Computed values

crystal  space group  case  functional  remark  highest-frequency Γ mode without LO–TO splitting [1/cm]  measured
Nb2S5  I4/mmm  -  SevenNet-0 (machine-learned potential)  without LO-TO splitting  489  -
Sc5C3N  P6_3mc  -  PET-OMat-S (machine-learned potential)  without LO-TO splitting  619  -
Pd3Au2CoSn2  Pmm2  -  SevenNet-0 (machine-learned potential)  not the ground state; without LO-TO splitting  154  -
Na5Sr2As3  I4/mmm  -  MACE-MPA-0 (machine-learned potential)  without LO-TO splitting  184  -
CrPb2O5  C2/m  -0.8% uniaxial strain along [100]  PBEsol  without LO-TO splitting  894  -
beta-NiAl  -  -  MEAM (force field)  without LO-TO splitting  307  -
Sc2InN3  P-3m1  -  optB86b-vdW  without LO-TO splitting  614  -
Fe4Pt  I4/mmm  -  MACE-MPA-0 (machine-learned potential)  without LO-TO splitting  248  -
ScCu2  I4/mmm  -  LDA  without LO-TO splitting  273  -
Mo4SSe3Te4  P3m1  -  PET-OMat-S+D3(BJ) (machine-learned potential)  without LO-TO splitting  417  -
Sc2Se2Te  -  sheet  MACE-MPA-0+D3(BJ) (machine-learned potential)  without LO-TO splitting  283  -
ScGaN2  P3m1  -  PBE  without LO-TO splitting  601  -
NaSr2SiBr  P4mm  -  PBEsol  without LO-TO splitting  270  -
wurtzite ZnSe  -  -2.4% isotropic strain within the (10-10) plane  PET-OMAD-S (machine-learned potential)  without LO-TO splitting  231  unstrained ZnSe (zincblende, F-43m): highest zone-centre phonon = 207 cm⁻¹ (Raman scattering)
NbS2  -  sheet  PBE  without LO-TO splitting  377  -
3C-SiC  F-43m  +2% uniaxial strain along [001], other dimensions held  PBEsol  without LO-TO splitting  788  unstrained SiC (3C (zinc blende), F-43m): highest zone-centre phonon = 797.5 cm⁻¹ (292 K, FTIR reflectance)
SnSi5Ge6  P3m1  -  PET-OMat-S (machine-learned potential)  without LO-TO splitting  385  -
InAlPAs  R3m  +3% isotropic strain within the (0001) plane  PBEsol  without LO-TO splitting  350  -
LuInGa2O6  P-3m1  -2% isotropic strain within the (0001) plane  PET-OMat-S (machine-learned potential)  without LO-TO splitting  654  -
Ge5Si  Imm2  (001) in-plane biaxial strain of +1.5%, no out-of-plane cell relaxation  PBEsol  without LO-TO splitting  372  -
GeS  -  sheet  PBE  doubtful: it relaxed to a cell whose proportions differ from the given one's by over 8%; without LO-TO splitting  335  -
SnSe  -  sheet, +4.8% in-plane biaxial strain  r2SCAN  without LO-TO splitting  213  -
1T-TaS2  P-3m1  uniaxial [1-100] strain of +0.5%  PBE+D3(BJ)  without LO-TO splitting  376  unstrained TaS2 (2H, P63/mmc): highest zone-centre phonon = 404 cm⁻¹ (single crystal, 300 K, Raman spectroscopy)
CoNi3  R-3m  -  PET-OMat-S (machine-learned potential)  without LO-TO splitting  294  -
MgZnSn2O6  R3  -  PBEsol  without LO-TO splitting  610  -
LiH  Fm-3m  +1% isotropic strain within the (001) plane  PBEsol  without LO-TO splitting  654  unstrained LiH (Fm-3m): highest zone-centre phonon = 592 cm⁻¹ (zone-centre TO phonon)
YGaO3  C2/m  -  MACE-MPA-0 (machine-learned potential)  without LO-TO splitting  677  -
RbKH2  P4/mmm  -  PBE  without LO-TO splitting  626  -
W2AgPt  Pmm2  -  PET-OMat-S (machine-learned potential)  without LO-TO splitting  201  -
MoW3  Fm-3m  at the lattice parameters of Nb3Mo  MACE-MPA-0 (machine-learned potential)  without LO-TO splitting  173  -
InGaScAs3  I4mm  -  MACE-MPA-0 (machine-learned potential)  without LO-TO splitting  239  -
AlN  -  +0.75% isotropic strain within the (0001) plane  PBE  without LO-TO splitting  702  AlN (F-43m): highest zone-centre phonon = 646 cm⁻¹ (film, infrared spectroscopic ellipsometry)